Simulation summary

crystal; space group; measured; functional; modulus of rigidity [GPa]; Young's modulus [GPa]; transverse contraction ratio; D_calc [g/cm^3]; bulk modulus of elasticity [GPa]; universal anisotropy index A^U
CaGaSb; Pnma; -; r²SCAN+rVV10; 26.0; 65.2; 0.25; 4.63; 44.2; 0.18
Sr6MgAl2; Immm; -; r2SCAN meta-GGA; 12.7; 31.3; 0.23; 2.69; 19.3; 0.13
Y2NiAu3Al4; P-4m2, #115; -; r2SCAN meta-GGA; 38.2; 103; 0.35; 8.31; 114; 0.16
Ba2Ca2BiSbN; I4mm, #107; -; r²SCAN+rVV10; 22.0; 56.0; 0.27; 5.33; 41.0; 0.96
InCr2Te4; Fd-3m, #227; -; r²SCAN+rVV10; 16.6; 45.1; 0.36; 5.99; 52.8; 1.7
Ti3Pt4Sb4; I-42m, #121; -; r2SCAN meta-GGA; 50.3; 134; 0.33; 9.98; 133; 0.32
TiTa2O6; C2/m; -; r²SCAN+U; 99.2; 261; 0.32; 8.10; 237; 1.4
PtAgBi6; R-3, #148; -; r²SCAN+rVV10; 11.2; 31.1; 0.39; 11.4; 39.8; 2.4
MnNiRhIn; F-43m; -; r2SCAN meta-GGA; 64.9; 171; 0.32; 9.41; 159; 1.2
farringtonite Mg3(PO4)2; P21/c; density = 2.76 g/cm³ (farringtonite), bulk modulus = 81.6 GPa (chopinite (Mg-sarcopside), Mg3(PO4)2-II, powder, 300 K, synchrotron energy-dispersive XRD); r2SCAN meta-GGA; 45.7; 116; 0.26; 2.76; 76.9; 0.47
NiRhSe4; P2/m; -; r²SCAN+rVV10; 25.8; 68.6; 0.33; 7.06; 59.6; 2.1
YRh3In2; P-3m1, #164; -; r2SCAN meta-GGA; 60.9; 161; 0.32; 9.94; 150; 0.28
Mg4RhPd3; R-3m, #166; -; r2SCAN meta-GGA; 52.6; 136; 0.29; 7.03; 111; 0.54
SrRh6Si4; P-6m2, #187; -; r2SCAN meta-GGA; 92.8; 241; 0.30; 8.39; 199; 0.17
Sc5SnSe4; I4/m, #87; -; r2SCAN meta-GGA; 46.9; 118; 0.26; 5.11; 80.4; 1.0
BaSrSn; Pnma, #62; -; r2SCAN meta-GGA; 10.9; 27.7; 0.27; 4.62; 18.1; 1.3